First-principles data

At the PBEsol level, O4 Ti1 V1 [Cmmm, No. 65] (+1.6% biaxial strain in the (100) plane) shows an average volume per atom of 10.3 A^3/atom.
According to PBE, ZrTi2N3 [I4/mmm] (-4.5% uniaxial strain along [100]) has an average volume per atom of 10.3 A^3/atom.
At the rev-vdW-DF2 level, Sn1 Te2 Zn1 [P$\bar{6}$m2, No. 187] shows an average volume per atom of 37.1 A^3/atom.
According to MACE-MPA-0 (machine-learned potential), Ag1 Co5 Cu2 [Pm, No. 6] (-0.8% biaxial strain in the (100) plane) has an average volume per atom of 12.0 A^3/atom.
At the MACE-MPA-0 (machine-learned potential) level, tetragonal perovskite RbTaO$_3$ shows an average volume per atom of 13.8 A^3/atom. Experiment gives RbTaO3 (C2/m) a volume of 16.53 Å³/atom (diffraction).
At the PBE+U level, Ni2 O7 Rb2 Si2 [P$\bar{3}$1m, No. 162] shows an average volume per atom of 12.1 A^3/atom.
According to r2SCAN, In1 La2 Ni1 Sb4 [P$\bar{4}$m2, No. 115] has an average volume per atom of 26.4 A^3/atom.
According to PBE, CuAs2 [Pnnm] has an average volume per atom of 18.4 A^3/atom.
According to PBE+D3(BJ), TaW2MoSe8 [P3m1] (-1.2% biaxial strain in the (0001) plane) has an average volume per atom of 19.8 A^3/atom.
At the PBE+D4 level, chalcopyrite AgInSe$_2$ [I$\bar{4}$2d, No. 122] shows an average volume per atom of 28.0 A^3/atom. As measured, it has a volume of 27.00 Å³/atom (diffraction).
At the r²SCAN+D3(BJ) level, BaSrTi2O6 [P4/mmm] shows an average volume per atom of 12.2 A^3/atom.
According to GFN1-xTB (tight binding), Bi1 Pb1 Sb1 Te4 [I$\bar{4}$m2, No. 119] has an average volume per atom of 31.1 A^3/atom.